Simulation summary

compound & symmetry & case & method & result & expt. \\
\hline
cubic LiIn$_{2}$Sn & Fm$\bar{3}$m & - & PBEsol & volumetric mass density 6.111 g/cm^3; ⟨d$_{NN}$⟩ 3.153 Å; unit-cell parameter a 7.282 Å; ⟨d$_{NN}$⟩ (In site, 8-fold coordination) 3.153 Å & - \\
TaGe & F-43m & - & PBEsol & volumetric mass density 8.682 g/cm^3; ⟨d$_{NN}$⟩ 2.507 Å; unit-cell parameter a 5.789 Å; ⟨d$_{NN}$⟩ (Ta site, 4-fold coordination) 2.507 Å & - \\
hexagonal ReGa$_{2}$ & P6$_{3}$/mmc & - & r2SCAN & volumetric mass density 11.26 g/cm^3; ⟨d$_{NN}$⟩ 2.494 Å; unit-cell parameter a 3.506 Å; c-axis lattice parameter 9.025 Å; ⟨d$_{NN}$⟩ (Ga site, 3-fold coordination) 2.465 Å & - \\
rhombohedral MgSiN$_{2}$ & R3m & - & LDA & volumetric mass density 3.164 g/cm^3; ⟨d$_{NN}$⟩ 1.770 Å; unit-cell parameter a 3.047 Å; c-axis lattice parameter 15.75 Å; ⟨d$_{NN}$⟩ (Si site, 4-fold coordination) 1.819 Å & MgSiN2 (Pna21): density 3140 kg/m³ (ceramic, 300 K) \\
monoclinic Ta$_{5}$TiN$_{3}$ & Cm & - & r2SCAN & volumetric mass density 13.97 g/cm^3; ⟨d$_{NN}$⟩ 2.132 Å; unit-cell parameter a 5.257 Å; b lattice parameter 9.176 Å; c-axis lattice parameter 4.900 Å; lattice parameter β (conventional cell) 90.78 deg & - \\
tetragonal HgS & I4/mmm & - & rev-vdW-DF2 & volumetric mass density 9.118 g/cm^3; ⟨d$_{NN}$⟩ 2.762 Å; unit-cell parameter a 3.906 Å; c-axis lattice parameter 5.555 Å; shortest interatomic distance involving Hg 2.762 Å & HgS (phase not stated): density 7.73 g/cm³ \\
tetragonal Ca$_{2}$HgH$_{6}$ & I4/mmm & - & r2SCAN & volumetric mass density 4.650 g/cm^3; ⟨d$_{NN}$⟩ 2.083 Å; unit-cell parameter a 4.030 Å; c-axis lattice parameter 12.61 Å; ⟨d$_{NN}$⟩ (Ca site, 4-fold coordination) 2.315 Å & - \\
HfNbO4 & P4/mmm & - & PBE & volumetric mass density 8.706 g/cm^3; ⟨d$_{NN}$⟩ 2.176 Å; unit-cell parameter a 3.573 Å; c-axis lattice parameter 5.010 Å; ⟨d$_{NN}$⟩ (Nb site, 8-fold coordination) 2.173 Å & - \\
L12 CoNi3 & Pm-3m & - & PBEsol & volumetric mass density 9.401 g/cm^3; ⟨d$_{NN}$⟩ 2.448 Å; unit-cell parameter a 3.463 Å; shortest interatomic distance involving Ni 2.448 Å & - \\
hexagonal GaZn & P$\bar{6}$m2 & - & PBEsol & volumetric mass density 6.920 g/cm^3; ⟨d$_{NN}$⟩ 2.725 Å; unit-cell parameter a 2.725 Å; c-axis lattice parameter 5.040 Å; ⟨d$_{NN}$⟩ (Ga site, 12-fold coordination) 2.848 Å & - \\
AgH4SbO4 & P2/m & - & PBE+D3(BJ) & volumetric mass density 4.561 g/cm^3; ⟨d$_{NN}$⟩ 1.259 Å; unit-cell parameter a 4.535 Å; b lattice parameter 3.676 Å; c-axis lattice parameter 6.502 Å; lattice parameter β (conventional cell) 90.69 deg & - \\
GaAlSb2 & P3m1 & - & PBE & volumetric mass density 4.713 g/cm^3; ⟨d$_{NN}$⟩ 2.687 Å; unit-cell parameter a 4.380 Å; c-axis lattice parameter 21.65 Å; ⟨d$_{NN}$⟩ (Sb site, 4-fold coordination) 2.690 Å & - \\
In3Ga2As2Sb3 & R3m & - & PBE & volumetric mass density 5.290 g/cm^3; ⟨d$_{NN}$⟩ 2.691 Å; unit-cell parameter a 4.454 Å; c-axis lattice parameter 54.76 Å; ⟨d$_{NN}$⟩ (Ga site, 4-fold coordination) 2.646 Å & - \\
C15 ZrV$_{2}$ & Fd$\bar{3}$m & +1.2% (001) biaxial strain & r2SCAN & volumetric mass density 6.493 g/cm^3; ⟨d$_{NN}$⟩ 2.719 Å; shortest Zr–neighbor distance in the first coordination shell 2.994 Å; distance from zirconium to the furthest atom in its first coordination sphere 3.178 Å; (001) out-of-plane strain -2.099 % & unstrained ZrV2 (Fd-3m): density 6.4 g/cm³ \\
trigonal ordered In$_{0.125}$Ga$_{0.875}$Te & P3m1 & - & PBE+D3(BJ) & volumetric mass density 5.536 g/cm^3; ⟨d$_{NN}$⟩ 2.596 Å; unit-cell parameter a 4.108 Å; c-axis lattice parameter 33.33 Å; ⟨d$_{NN}$⟩ (Te site, 3-fold coordination) 2.703 Å & - \\
monoclinic CrMo$_{3}$O$_{12}$ & Pm & - & rev-vdW-DF2 & volumetric mass density 4.413 g/cm^3; ⟨d$_{NN}$⟩ 1.740 Å; unit-cell parameter a 3.945 Å; b lattice parameter 3.638 Å; c-axis lattice parameter 13.94 Å; lattice parameter β (conventional cell) 90.00 deg & - \\
orthorhombic GeC$_{2}$O$_{6}$ & C222 & - & r2SCAN & volumetric mass density 3.391 g/cm^3; ⟨d$_{NN}$⟩ 1.418 Å; unit-cell parameter a 4.438 Å; b lattice parameter 8.258 Å; c-axis lattice parameter 5.148 Å; ⟨d$_{NN}$⟩ (C site, 4-fold coordination) 1.389 Å & - \\
monoclinic LaAsTe$_{3}$ & P2$_{1}$/m & - & PBE & volumetric mass density 6.348 g/cm^3; ⟨d$_{NN}$⟩ 2.769 Å; unit-cell parameter a 6.036 Å; b lattice parameter 7.300 Å; c-axis lattice parameter 7.281 Å; lattice parameter β (conventional cell) 103.4 deg & - \\
cubic Ba$_{2}$LaPaO$_{6}$ & Fm$\bar{3}$m & - & PBEsol & volumetric mass density 6.788 g/cm^3; ⟨d$_{NN}$⟩ 2.377 Å; unit-cell parameter a 8.982 Å; ⟨d$_{NN}$⟩ (La site, 6-fold coordination) 2.336 Å & - \\
monoclinic InLi$_{7}$O$_{4}$ & C2/m & - & PBE & volumetric mass density 2.385 g/cm^3; ⟨d$_{NN}$⟩ 1.866 Å; unit-cell parameter a 7.063 Å; b lattice parameter 5.979 Å; c-axis lattice parameter 7.497 Å; lattice parameter β (conventional cell) 90.62 deg & - \\
HfNbN2 & Pmmn & - & PBEsol & volumetric mass density 11.41 g/cm^3; ⟨d$_{NN}$⟩ 2.210 Å; unit-cell parameter a 3.034 Å; b lattice parameter 5.451 Å; c-axis lattice parameter 5.269 Å; ⟨d$_{NN}$⟩ (Nb site, 6-fold coordination) 2.203 Å & - \\
orthorhombic Hf$_{3}$SnO$_{8}$ & Immm & - & r2SCAN & volumetric mass density 8.681 g/cm^3; ⟨d$_{NN}$⟩ 2.075 Å; unit-cell parameter a 6.434 Å; b lattice parameter 6.803 Å; c-axis lattice parameter 6.837 Å; ⟨d$_{NN}$⟩ (Hf site, 6-fold coordination) 2.088 Å & - \\
cubic CoAl & P2$_{1}$3 & - & PBE & volumetric mass density 5.890 g/cm^3; ⟨d$_{NN}$⟩ 2.381 Å; unit-cell parameter a 4.593 Å; ⟨d$_{NN}$⟩ (Co site, 7-fold coordination) 2.462 Å & CoAl (Pm-3m): density 6.04 g/cm³ \\
LiYS2 & R-3m & - & PBE & volumetric mass density 3.253 g/cm^3; ⟨d$_{NN}$⟩ 2.733 Å; unit-cell parameter a 3.908 Å; c-axis lattice parameter 18.52 Å; ⟨d$_{NN}$⟩ (Li site, 6-fold coordination) 2.732 Å & a = 3.898, c = 18.56 Å \\
TaPtSe2Te2 & P2/m & - & PBE+D3(BJ) & volumetric mass density 9.241 g/cm^3; ⟨d$_{NN}$⟩ 2.617 Å; unit-cell parameter a 5.881 Å; b lattice parameter 3.714 Å; c-axis lattice parameter 6.493 Å; lattice parameter β (conventional cell) 90.28 deg & - \\
L11 PtCu & - & - & PBEsol & volumetric mass density 15.94 g/cm^3; ⟨d$_{NN}$⟩ 2.638 Å; unit-cell parameter a 2.704 Å; c-axis lattice parameter 12.76 Å; ⟨d$_{NN}$⟩ (Pt site, 12-fold coordination) 2.671 Å & a = 2.7, c = 12.9 Å (L1_1 (rhombohedral, ordered)); PtCu (hongshiite, R-3m): density 15.63 g/cm³ \\
KInS2 & R-3m & - & PBE & volumetric mass density 3.669 g/cm^3; ⟨d$_{NN}$⟩ 2.815 Å; unit-cell parameter a 3.941 Å; c-axis lattice parameter 22.01 Å; ⟨d$_{NN}$⟩ (In site, 6-fold coordination) 2.690 Å & a = 3.875, c = 21.794 Å (α-NaFeO2 type, 298 K) \\
tetragonal ScGaN$_{2}$O$_{8}$ & P$\bar{4}$ & - & PBEsol & volumetric mass density 3.121 g/cm^3; ⟨d$_{NN}$⟩ 1.465 Å; unit-cell parameter a 4.683 Å; c-axis lattice parameter 6.566 Å; ⟨d$_{NN}$⟩ (N site, 4-fold coordination) 1.373 Å & - \\
hexagonal LaAlO$_{3}$ & P6$_{3}$/mmc & - & PBEsol & volumetric mass density 5.316 g/cm^3; ⟨d$_{NN}$⟩ 1.965 Å; unit-cell parameter a 3.700 Å; c-axis lattice parameter 11.27 Å; shortest interatomic distance involving Al 1.769 Å & LaAlO3 (pseudocubic perovskite, R-3c): density 6.51 g/cm³ (single crystal, 298 K) \\
orthorhombic SnO$_{2}$ & C222$_{1}$ & - & PBEsol & volumetric mass density 3.723 g/cm^3; ⟨d$_{NN}$⟩ 1.931 Å; unit-cell parameter a 5.665 Å; b lattice parameter 9.795 Å; c-axis lattice parameter 9.693 Å; ⟨d$_{NN}$⟩ (Sn site, 4-fold coordination) 1.940 Å & SnO2 (P42/mnm): density 7 g/cm³ (288 to 298 K) \\
rhombohedral BAlAsSb & R3m & - & PBE & volumetric mass density 4.596 g/cm^3; ⟨d$_{NN}$⟩ 2.250 Å; unit-cell parameter a 3.883 Å; c-axis lattice parameter 19.46 Å; ⟨d$_{NN}$⟩ (B site, 4-fold coordination) 2.299 Å & - \\
trigonal Ag$_{2}$Co$_{7}$Sn$_{3}$ & P3m1 & - & PBEsol & volumetric mass density 9.833 g/cm^3; ⟨d$_{NN}$⟩ 2.504 Å; unit-cell parameter a 4.208 Å; c-axis lattice parameter 10.84 Å; mean first-shell distance ⟨R⟩ for the Co site 2.731 Å & - \\